Computed values

Task: estimate the DFT-HSE06 result for the (100) surface of MoCoP (Pnma) (11.5 Å film).
Answer: vacuum work function 4.97 eV

Task: estimate the DFT-r2SCAN result for a B substitutional on Zn in HgZnSe2 (P-4m2, #115) (1 in 8).
Answer: substitutional energy 3.13 eV

Task: estimate the HISS result for the (10-10) facet of ScAl5N6 (P31m, #157) (9.6 Å film).
Answer: E_vac − E_CBM 2.25 eV

Q: What does DFT-PBEsol give for neutral Pt on the Sn site (10-fold site) in PtNi2Sn4 (R-3m, #166) (28-atom cell, from the pure elements)?
A: The formation enthalpy is 0.42 eV.

Task: estimate the DFT-r2SCAN result for PbZrO3 (P21/c, #14).
Answer: computed largest energy gap near the Fermi level 3.399 eV and computed energy gap between occupied and unoccupied states 3.399 eV

Q: What does DFT-PBEsol give for Y6Ni2Li3CuAl6 (P-6, #174)?
A: The ρ is 4.291 g/cm^3, the average nearest-neighbor distance ⟨dNN⟩ is 2.704 Å, the lattice parameter a is 6.977 Å, the c is 8.234 Å, the average distance between Cu and its 9 nearest neighbours is 2.849 Å and the average distance between Li and its 9 nearest neighbours is 2.919 Å.

Q: What does PET-OMat-S+D3(BJ) (machine-learned potential) give for IrSiTe (P21/c, #14)?
A: The mean atomic volume is 19.1 Å3/atom.

Q: What does DFT-HSE06 give for SrLaAgSTe2 (Cmcm, #63)?
A: The computed largest energy gap near the Fermi level is 1.596 eV and the computed energy gap between occupied and unoccupied states is 1.596 eV.

Experiment gives LaSi (Pnma) a volume of 25.16 Å³/atom (diffraction).
Q: What does HISS+SOC give for LaSi (Cmcm, #63)?
A: The mean atomic volume is 25.6 Å3/atom.

Q: What does optB88-vdW give for a neutral Cu vacancy in Ir2CuAl4 (R-3m) (49-atom cell, from the pure elements) (remark: doubtful: it includes the strain energy of another functional's geometry)?
A: The formation enthalpy is 0.26 eV.

Task: estimate the DFT (LDA) result for RaSb2O6 (P-31m, #162).
Answer: effective mass of electrons 0.37 m0

Q: What does DD-r²SCANH give for a neutral Zn monovacancy (site 1 of 5) in Mg2CdZn5O8 (P3m1, #156) (64-atom cell) (remark: doubtful)?
A: The computed largest energy gap near the Fermi level is 1.617 eV.

Task: estimate the r²SCAN+rVV10 result for a Ti substitutional on Cr in Cr2B (I4/mcm, #140) (1 in 16).
Answer: substitutional energy -0.29 eV

Task: estimate the HSE06+D3 result for a 2D sheet of HfPt3S8 (C2/m, #12) (1 layer).
Answer: ionization energy 6.83 eV

Task: estimate the DFT-r2SCAN result for the (10-10) facet of Ti2Ni3Cu3 (R32, #155) (3.9 Å film).
Answer: density of electronic states g(E) within roughly 0.2 eV on either side of the Fermi level 0.720 states/eV per atom

Task: estimate the DFT-PBEsol result for MgZr2N3 (Pnma, #62).
Answer: density of electronic states g(E) within roughly 0.4 eV on either side of the Fermi level 0.167 states/eV per atom

Task: estimate the r²SCAN+SOC result for the (110) facet of SrPtIn4 (Cmcm, #63) (13.2 Å film) (remark: doubtful: it includes the strain energy of another functional's geometry).
Answer: surface energy σ 0.83 J m-2

Task: estimate the DFT-r2SCAN result for neutral Sb on the Sn site in Sr2SnSb2 (P4/mbm, #127) (30-atom cell).
Answer: average outward breathing displacement of the defect's nearest neighbours 0.010 Å and displacement d_max of the most displaced host atom 0.069 Å

Task: estimate the PET-OMat-S (machine-learned potential) result for Ti2CoIn (P-1).
Answer: mean atomic volume 16.9 Å3/atom

Q: What does DFT-PBEsol give for the (110) facet of La6Co2N (C2/m, #12) (7.5 Å film)?
A: The density of electronic states g(E) within roughly 0.2 eV on either side of the Fermi level is 1.101 states/eV per atom.

Task: estimate the DFT-HSE06 result for the (101) facet of Ba4CuZn (P4/mmm, #123) (11.5 Å film).
Answer: density of electronic states g(E) within roughly 0.2 eV on either side of the Fermi level 0.863 states/eV per atom

Q: What does DFT-HSE06 give for Ti7VMo4Co4 (Immm, #71) (close pair) (remark: doubtful: it includes the strain energy of another functional's geometry)?
A: The defect pairing energy (negative when pairing is favourable) is 0.055 eV.

Task: estimate the DFT-r2SCAN result for a neutral Sb monovacancy in Zr2Sb (I4/mmm, #139) (30-atom cell).
Answer: average outward breathing displacement of the defect's nearest neighbours -0.008 Å and displacement d_max of the most displaced host atom 0.092 Å

Q: What does SevenNet-0 (machine-learned potential) give for TiTaZnC (R3m) (remark: without LO-TO splitting)?
A: The highest-frequency Γ mode without LO–TO splitting is 570 cm^-1.